Calculated properties

HISS+SOC gives a (110) slab of cubic barium calcium tungsten oxide (5.9 Å slab) a theoretical band gap E_g of 4.4 eV. Experimentally, bulk Ba2CaWO6 (I4/m) has a band gap of 3.6 eV (powder, diffuse reflectance). HSE06 hybrid DFT gives a (010) slab of BaCu2Ga5 (Immm) (7.1 Å slab) a theoretical band gap E_g of 0.0 eV. HSE06 hybrid DFT gives Pd3AgZn (C2/m) a theoretical band gap E_g of 0.0 eV. r2SCAN+D3(BJ) predicts that Hf4NbC2N3 (Cm) has a theoretical band gap E_g of 0.0 eV. HSE12 predicts that Na4SnSe4 (P-421c) has a theoretical band gap E_g of 2.8 eV. Experimentally, Na4SnSe4 (tetragonal) has a band gap of 2.17 eV (single crystal). HSE06 hybrid DFT gives a slab cut parallel to the (110) plane of Sc3BC3 (approximately 12 Å thick, indexed in the ordered unit cell, with Hf on the outermost Sc sites) a theoretical band gap E_g of 0.0 eV. DFT (PBEsol) predicts that the (100) surface of RbK2OsO4 (I-4m2) (6.3 Å film) (remark: doubtful: the gap is so narrow that the bands may be crossed or inverted) has a theoretical band gap E_g of 0.1 eV. HSE12s gives a (100) slab of BaPtIn3 (P4/nmm) (7.2 Å slab) a theoretical band gap E_g of 0.0 eV. HSE06 hybrid DFT gives a (100) slab of PdNiAu6 (I4/mmm) (8.1 Å slab) a theoretical band gap E_g of 0.0 eV. r2SCAN meta-GGA predicts that a (010) slab of strontium zincate (Pnma) (5.0 Å slab) has a theoretical band gap E_g of 1.5 eV. As measured, SrZnO2 (Pnma) has a band gap of 3.95 eV (nanostructure, optical absorption edge). r2SCAN+SOC predicts that Zr5NbBC4 (C2/m) has a theoretical band gap E_g of 0.0 eV. HSE12 predicts that a (10-10) slab of MgFe2 (P63/mmc) (12.4 Å slab) has a theoretical band gap E_g of 0.0 eV.